Within PBE+D3(BJ), ordered WS0.25Se1.75 in #8 (under uniaxial strain of -1.5% in the [100] direction) is found to have a V/N of 19.3 Å3/atom. Within DFT-PBEsol, SnCd2Se2Te in #156 (pressure: 6 GPa) is found to have a V/N of 23.1 Å3/atom. Ni3As in P63/mmc was studied in SevenNet-l3i5 (machine-learned potential), where its V/N equals 11.6 Å3/atom. Within DFT-PBE, gallium nitride in #194 is found to have a V/N of 10.0 Å3/atom. Experimentally, GaN (P63mc) has a volume of 11.52 Å³/atom (diffraction). titanium carbide in #186 was studied in DFT-r2SCAN, where its V/N equals 11.1 Å3/atom. In the lab, TiC (Fm-3m) shows a volume of 10.13 Å³/atom (diffraction). Within PBE+D3(BJ), MgMnPCl in R3m (remark: not the ground state) is found to have a V/N of 18.8 Å3/atom. CaGa2 in #191 was studied in SevenNet-0 (machine-learned potential), where its V/N equals 22.9 Å3/atom. TiPt3Al8 in #21 was studied in PET-OMat-S (machine-learned potential), where its V/N equals 17.0 Å3/atom.